When Ba2MgF6 (P-3m1) is calculated with DD-r2SCANH with spin-orbit coupling, the theoretical band gap is 12.48 eV. When Ta2WB2 (P4/mbm) is calculated with DFT (PBE), the theoretical band gap is 0.00 eV. We ran DFT (r2SCAN) on Ba3Tc2O7 (I4/mmm) and found that its theoretical band gap is 1.57 eV. We ran DFT (r2SCAN) on MgH(BH4) (P6_1) and found that its theoretical band gap is 6.45 eV. We ran hybrid DFT (HSE06) on NaSr2IO6 (P2_1/c) and found that its theoretical band gap is 4.84 eV. As measured, LiIO3 (P63) has a band gap of 4.37 eV (room-temperature experimental gap). We ran hybrid DFT (HSE06) on LiIO3 (P63) and found that its theoretical band gap is 5.16 eV. When Cs2HfF6 (Fm-3m) (start: r²SCAN) is calculated with GW (G0W0 from r2SCAN), the theoretical band gap is 11.48 eV. We ran r2SCAN+D3 on HfNI (R-3m) and found that its theoretical band gap is 1.25 eV.